DFT results

Compound & Space group & Case & experimental value & Method & 300 K electron mobility averaged over x, y and z [cm² V⁻¹ s⁻¹] & Average electron mobility μe parallel to the strain plane at 300 K [cm² V⁻¹ s⁻¹] & Electron mobility μe normal to the strain plane at 300 K [cm² V⁻¹ s⁻¹] & Directionally averaged hole mobility at 300 K [cm² V⁻¹ s⁻¹] & 300 K average hole mobility in the plane of the applied strain [cm² V⁻¹ s⁻¹] & μp normal to the strained plane at 300 K [cm² V⁻¹ s⁻¹] \\
\hline
AlSb & F-43m & +1.5% biaxial strain in the (001) plane & AlSb (F-43m): hole mobility = 450 cm²/(V s) (8.9e+14 carriers per cm³, 295 K, Hall mobility, room-temperature Hall measurement); unstrained AlSb (F-43m): electron mobility = 200 cm²/(V s) (298 K) & PBEsol on HSE06 bands with spin–orbit coupling & 569.4 & 756.9 & 194.3 & 929.4 & 759.5 & 1269 \\
ZnSiN2 & #156 & (0001) biaxial strain, ε = +1% & - & PBEsol on HSE06 bands with spin–orbit coupling & 449.5 & 483.0 & 382.3 & 28.33 & 36.54 & 11.90 \\